1. MgCd4Te5 (space group R3m), As substituting for Te (site 5 of 5), 1 in 20: r2SCAN unit-cell parameter a 4.599 Å, c-axis length 56.58 Å, average nearest-neighbor distance at the 4-coordinate dopant site 2.606 Å, per-atom volume change ΔV/V0 -1.193 %
2. Sb4Se3 (space group R-3m, rhombohedral), Te at the Se position (Te_Se) (site 3 of 3), doped with 5.56% tellurium: r2SCAN+D3(BJ) unit-cell parameter a 4.124 Å, c-axis length 81.31 Å, average nearest-neighbor distance at the 3-coordinate dopant site 2.999 Å, per-atom volume change ΔV/V0 0.923 %
3. scheelite zirconium germanate, Bi at the Zr position (Bi_Zr), doped with 25% bismuth: r2SCAN unit-cell parameter a 4.905 Å, c-axis length 10.78 Å, average nearest-neighbor distance at the 8-coordinate dopant site 2.319 Å, per-atom volume change ΔV/V0 3.116 %
4. CaMnFeSi2 (space group I-4m2): r2SCAN unit-cell parameter a 3.867 Å, c-axis length 10.57 Å, mass per unit volume 4.349 g cm⁻³, ⟨dNN⟩ 2.501 Å, minimum nearest-neighbour distance 2.373 Å
5. Se4SnTl2Zn (space group I-42m, tetragonal): HSE06 unit-cell parameter a 8.197 Å, c-axis length 6.681 Å, mass per unit volume 6.723 g cm⁻³, ⟨dNN⟩ 2.731 Å, minimum nearest-neighbour distance 2.524 Å
6. BiMg3Rh3 (space group R-3m, rhombohedral), As at the Bi position (As_Bi), 1 in every 4 substituted: r2SCAN unit-cell parameter a 8.794 Å, c-axis length 5.419 Å, average nearest-neighbor distance at the 6-coordinate dopant site 2.572 Å, per-atom volume change ΔV/V0 -2.329 %
7. Hf5RuZn4 (space group P4/mmm): r2SCAN unit-cell parameter a 3.258 Å, c-axis length 16.47 Å
8. EuFe2P2 (space group I4/mmm, tetragonal): PBEsol unit-cell parameter a 3.784 Å, c-axis length 9.963 Å; vs experiment: a = 3.816, c = 11.248 Å (300 K, powder X-ray diffraction)
9. TmH3 (space group P63/mmc): PBEsol unit-cell parameter a 3.561 Å, c-axis length 6.408 Å, mass per unit volume 8.115 g cm⁻³, ⟨dNN⟩ 2.039 Å, minimum nearest-neighbour distance 2.022 Å; vs experiment: a = 3.599, c = 6.489 Å (LaF3 type (tysonite)); TmH3 (hexagonal, P-3c1): density = 7.84 g/cm³
10. In2GaSb3 (space group C2/m): PBEsol unit-cell parameter a 6.105 Å, length of lattice vector b 5.930 Å, c-axis length 17.11 Å
11. K2Li2Te4Zr (space group C222, orthorhombic), Nb at the Zr position (Nb_Zr), 1 in every 4 substituted: r2SCAN unit-cell parameter a 6.558 Å, length of lattice vector b 14.52 Å, c-axis length 6.547 Å, average nearest-neighbor distance at the 4-coordinate dopant site 2.676 Å, per-atom volume change ΔV/V0 -0.841 %
12. N2OSnTi4 (space group P-6m2, hexagonal): r2SCAN unit-cell parameter a 3.063 Å, c-axis length 11.83 Å, mass per unit volume 6.119 g cm⁻³, ⟨dNN⟩ 2.205 Å, minimum nearest-neighbour distance 2.072 Å
13. NSi3Zr5 (space group P63/mcm, hexagonal), Hf at the Zr position (Hf_Zr) (8-fold site), 1 in every 20 substituted: r2SCAN unit-cell parameter a 7.918 Å, c-axis length 5.603 Å, average nearest-neighbor distance at the 8-coordinate dopant site 2.776 Å, per-atom volume change ΔV/V0 -0.241 %
14. Mo2S8VW (space group P3m1, trigonal), As at the S position (As_S) (site 4 of 8), 1 in every 24 substituted: r2SCAN+D3(BJ) unit-cell parameter a 3.177 Å, c-axis length 24.35 Å, average nearest-neighbor distance at the 3-coordinate dopant site 2.485 Å, per-atom volume change ΔV/V0 -0.261 %
15. Si2GeSn (space group P2/m), Sb substituting for Si (next to 1 Ge and 3 Si), 1 in 16: r2SCAN unit-cell parameter a 7.159 Å, length of lattice vector b 4.128 Å, c-axis length 7.110 Å, average nearest-neighbor distance at the 4-coordinate dopant site 2.704 Å, per-atom volume change ΔV/V0 2.445 %
16. AgSnBi (space group F-43m): r2SCAN unit-cell parameter a 6.905 Å